Computed values

- PtTe2 in P-3m1, Ag substituting for Pt, 1 in 9: DFT-LDA (remark: doubtful: it includes the strain energy of another functional's geometry) substitution energy 1.17 eV
- Rb₂CdSe₂O₆ in R-3m, rhombohedral: hybrid DFT (HSE06) a 5.782 angstrom, c-axis lattice parameter 19.90 angstrom; vs experimental value: a = 5.75, c = 19.669 Å (298 K, diffraction)